| compound | symmetry | case | method | result | measured |
|---|---|---|---|---|---|
| Mg₃Zn₅O₈ | #156 | biaxially strained by +1% in the (112̄0) plane | DFT (PBEsol) | hole mass (harmonic mean over directions) 0.748 m_e; energy relative to the unstrained cell 1.238 meV/atom; mean in-plane stress, positive in tension 1.832 GPa | - |
| BiSb₃S₆ | #160 | - | PBE+D3 | lowest optical phonon at the zone centre (negative if imaginary) 19.73 cm⁻¹ | - |
| KBiHf2O6 | P4/mmm | - | SevenNet-0 (machine-learned potential) | shear modulus (Hill average) 78.17 GPa; Young's modulus (Hill average) 202.6 GPa; elastic constant C11 291.2 GPa; elastic constant C12 87.75 GPa; elastic constant C13 102.7 GPa; elastic constant C33 324.3 GPa | - |
| Ga₂SeS | #187 | - | PBEsol+D3 | lowest optical phonon at the zone centre (negative if imaginary) 24.38 cm⁻¹ | - |
| WS2 | - | sheet, -2% biaxial strain in its plane | revPBE | electron affinity 3.61 eV | - |
| SnSi₄Ge₅ | #82 | under uniaxial strain of +2% in the [100] direction | GLLB-SC | mean electron mass 0.28 m_e | - |
| WGeSi | #63 | under uniaxial strain of +1.6% in the [100] direction | DFT-LDA | lattice constant a 4.661 Å; lattice constant b 7.943 Å; lattice constant c 4.576 Å; density 11.16 g/cm³; mean distance to the nearest neighbour 2.610 Å; shortest distance from W to its first shell of neighbours 2.615 Å | - |
| Sn₄Ge₂Se₃Te₃ | #10 | - | DFT-LDA | lowest optical phonon at the zone centre (negative if imaginary) -81.51 cm⁻¹ | - |
| zinc telluride | #160 | - | SevenNet-l3i5 (machine-learned potential) | volume 29.6 Å³/atom | ZnTe (F-43m): volume 28.08 Å³/atom (diffraction) |
| SnGeO2 | P4/nmm | - | HSE06@PBE | theoretical band gap 1.76 eV | - |
| ScInN₂ | #6 | under uniaxial strain of -3% in the [100] direction | DFT (PBEsol) | longest distance from N to its first shell of neighbours 2.351 Å; mean transverse strain 0.775 % | - |
| copper | #225 | - | r2SCAN meta-GGA | density of states within about 0.2 eV of the Fermi level 0.284 states/eV per atom; mean Fermi velocity 11.51 10⁵ m/s; shear modulus (Hill average) 56.62 GPa; Young's modulus (Hill average) 151.9 GPa; elastic constant C11 198.0 GPa; elastic constant C12 141.0 GPa | shear modulus 44.1 GPa (fcc, polycrystal, annealed bar), Young's modulus 124 GPa (bulk), C11 176 GPa (single crystal, 0 K), C12 121.4 GPa (single crystal, 300 K) |